According to r²SCAN+U+rVV10, Li13Cr5O18 (lithium chromium oxide) in Fdd2, no. 43 has a V/N of 8.2 Å3/atom.
According to r2SCAN, V3Cr2B12 in R-3m has a V/N of 8.1 Å3/atom.
At the r2SCAN level, LaZnSi (lanthanum zinc silicide) in I41md, no. 109 shows a V/N of 22.4 Å3/atom.
At the r2SCAN level, KAuH3 (potassium gold hydride) in I4/mmm, no. 139 shows a V/N of 14.4 Å3/atom.
According to r2SCAN, the Ca-Ir-Al compound Ca2Ir2Al in C2/c, no. 15 (no spin) has a V/N of 20.8 Å3/atom.
At the r2SCAN level, LiGeTaO5 in Cc, no. 9 shows a V/N of 12.8 Å3/atom. Experiment gives LiGeTaO5 (C2/c) a volume of 12.59 Å³/atom (diffraction).
At the r2SCAN level, TlFeF6 in Fm-3m shows a V/N of 17.0 Å3/atom.
According to r2SCAN, Ba2LuBiO6 (barium lutetium bismuth oxide) in C2/m, no. 12 has a V/N of 15.5 Å3/atom.
According to r²SCAN+rVV10, TiSiAs in C2/m, no. 12 has a V/N of 16.0 Å3/atom.
At the r2SCAN level, NdCuW2O8 (neodymium copper tungsten oxide) in P-1, no. 2 shows a V/N of 13.6 Å3/atom.
According to r2SCAN, CaCrF6 (calcium chromium fluoride) in R-3, no. 148 has a V/N of 14.3 Å3/atom. When it is measured, the volume is 14.54 Å³/atom (diffraction).
At the r²SCAN+rVV10 level, CsMg4As3 (cesium magnesium arsenide) in P4/mmm, no. 123 shows a V/N of 26.6 Å3/atom.
According to r2SCAN, Sn in Cmmm, no. 65 has a V/N of 36.3 Å3/atom. Experiment gives Sn (I41/amd) a volume of 27.05 Å³/atom (diffraction).
At the r2SCAN level, Y3Pd4Si4 in Immm shows a V/N of 17.8 Å3/atom.
According to HSE06, CsFeO2 (cesium iron oxide) in Ima2, no. 46 has a V/N of 18.7 Å3/atom.
At the r²SCAN+U level, Co3Al3Cr2O12 (cobalt aluminum chromium oxide) in R3, no. 146 shows a V/N of 8.8 Å3/atom.
According to HSEsol, LiZn2AlTe4 in I-4 has a V/N of 28.3 Å3/atom.
At the HSE06+D3 level, BaTh2SeS4 in I4/mcm, no. 140 shows a V/N of 24.8 Å3/atom.
According to PBE0, KIF6 in Fm-3m has a V/N of 25.3 Å3/atom.
According to r2SCAN, Ni2MnSi (nickel manganese silicide) in Pmmn, no. 59 has a V/N of 11.3 Å3/atom.
At the PBE level, CsAl(OH)4 in P4/n, no. 85 shows a V/N of 13.6 Å3/atom.
According to r2SCAN, the Y-Rh-Sn compound YRh2Sn in Fm-3m, no. 225 has a V/N of 18.1 Å3/atom.
According to PBE, Ba2SbH in I-42d, no. 122 has a V/N of 34.2 Å3/atom.
At the r2SCAN level, Na3Sn2NbN4 in P-3m1 shows a V/N of 14.9 Å3/atom.